Simulation summary

formula  symmetry  case  method  result  experimental value
CdMgS2(11-20) slab  #156  8.2 Å film  DFT (PBEsol)  ionisation energy 6.37 eV  -
wurtzite ZnO  P63mc  (10-10) surface, 5.6 Å film  PW91  conduction band minimum below the vacuum level 4.61 eV  electron affinity = 4.6 eV ((10-10) face)